Computed values

We ran DFT (r2SCAN) on a Fe_{Ni} center in intermetallic Ta3Ni [Pm-3n, no. 223] (1 in 8) and found that its unit-cell edge length a is 5.062 angstrom, its ⟨d⟩ from the doped site to its 12 NNs is 2.813 angstrom and its volume change per atom is -0.123 %. We ran DFT (r2SCAN) on a Cd_{Ga} center (5-fold site) in intermetallic La2Au4ZnGa3 [P-4m2, no. 115] (1 in 12) and found that its unit-cell edge length a is 4.487 angstrom, its c lattice constant is 10.43 angstrom, its ⟨d⟩ from the doped site to its 5 NNs is 2.768 angstrom and its volume change per atom is 0.970 %. We ran DFT (r2SCAN) on a Pb_{As} center in Nb3AsTe3 [P63/m, no. 176] (1 in 6) and found that its unit-cell edge length a is 10.52 angstrom, its c lattice constant is 3.633 angstrom, its ⟨d⟩ from the doped site to its 6 NNs is 2.873 angstrom and its volume change per atom is 1.980 %. When a Cu_{Si} center (site 5 of 5) in silicon carbide (SiC) [P3m1, no. 156] (1 in 35) is calculated with DFT (r2SCAN), the unit-cell edge length a is 3.082 angstrom, the c lattice constant is 12.61 angstrom, the ⟨d⟩ from the doped site to its 4 NNs is 2.006 angstrom and the volume change per atom is 0.433 %. When a P_{Sb} center (site 2 of 3) in Al2AsSb [Cm, no. 8] (1 in 8) is calculated with DFT (r2SCAN), the unit-cell edge length a is 7.766 angstrom, the cell parameter along the b axis is 24.93 angstrom, the c lattice constant is 3.841 angstrom, the ⟨d⟩ from the doped site to its 6 NNs is 2.557 angstrom and the volume change per atom is -2.421 %. When HfTiSnS6 (hafnium titanium tin sulfide) [P3m1, no. 156] is calculated with r2SCAN+D3(BJ), the unit-cell edge length a is 3.577 angstrom and the c lattice constant is 17.51 angstrom. We ran DFT (r2SCAN) on NbW3 [Immm] and found that its unit-cell edge length a is 4.516 angstrom, its cell parameter along the b axis is 4.521 angstrom, its c lattice constant is 6.391 angstrom, its crystallographic density Dx is 16.40 g/cm³, its average nearest-neighbour interatomic distance is 2.766 angstrom and its average bond length from Nb to its 8 closest atoms is 2.767 angstrom. We ran DFT (PBEsol) on a film with its surfaces parallel to the (100) planes of TaRuRhGe (tantalum ruthenium rhodium germanide) (about 8 Å thick) and found that its unit-cell edge length a is 3.987 angstrom, its cell parameter along the b axis is 7.299 angstrom, its average nearest-neighbour interatomic distance is 2.641 angstrom and its distance between the outermost atomic planes is 6.160 angstrom. We ran r2SCAN+D3(BJ) on a Rh_{Te} center in InSiTe3 [P-31m, no. 162] (1 in 18) and found that its unit-cell edge length a is 6.960 angstrom, its c lattice constant is 7.206 angstrom, its average distance from the dopant site to its nearest neighbor is 2.419 angstrom and its volume change per atom is -2.456 %. We ran DFT (r2SCAN) on a Sc_{Zr} center in cesium zirconate (Cs2ZrO3) [Cmcm, no. 63] (1 in 6) and found that its unit-cell edge length a is 11.33 angstrom, its cell parameter along the b axis is 7.724 angstrom, its c lattice constant is 5.956 angstrom, its ⟨d⟩ from the doped site to its 5 NNs is 2.071 angstrom and its volume change per atom is -0.230 %. When chalcopyrite zinc silicon phosphide [I-42d, no. 122] is calculated with DFT (r2SCAN), the unit-cell edge length a is 5.377 angstrom and the c lattice constant is 10.47 angstrom. Experiment gives it a = 5.4, c = 10.44 Å. When a Ta_{Ga} center (4-fold site) in monoclinic gallium(III) oxide (1 in 16) is calculated with DFT (r2SCAN), the unit-cell edge length a is 12.14 angstrom, the cell parameter along the b axis is 3.045 angstrom, the c lattice constant is 5.980 angstrom, the ⟨d⟩ from the doped site to its 4 NNs is 1.954 angstrom and the volume change per atom is 1.786 %. We ran DFT (r2SCAN) on an Al_{Hg} center (site 2 of 2) in MgCdHgS3 (magnesium cadmium mercury sulfide) [Cm, no. 8] (1 in 4) and found that its unit-cell edge length a is 21.09 angstrom, its cell parameter along the b axis is 4.191 angstrom, its c lattice constant is 6.617 angstrom, its ⟨d⟩ from the doped site to its 4 NNs is 2.281 angstrom and its volume change per atom is -1.224 %. When LaCN2F [Cmcm, no. 63] is calculated with DFT (r2SCAN), the unit-cell edge length a is 3.876 angstrom, the cell parameter along the b axis is 8.736 angstrom, the c lattice constant is 7.840 angstrom, the crystallographic density Dx is 4.952 g/cm³, the average nearest-neighbour interatomic distance is 1.765 angstrom and the shortest interatomic distance d_min is 1.221 angstrom. When B2PSb [R3m, no. 160] is calculated with DFT (r2SCAN), the unit-cell edge length a is 3.474 angstrom, the c lattice constant is 34.07 angstrom, the crystallographic density Dx is 4.878 g/cm³, the average nearest-neighbour interatomic distance is 2.052 angstrom and the shortest interatomic distance d_min is 1.932 angstrom. We ran DFT (PBEsol) on intermetallic NbWMo6 [P4/mmm, no. 123] and found that its unit-cell edge length a is 4.451 angstrom and its c lattice constant is 6.298 angstrom.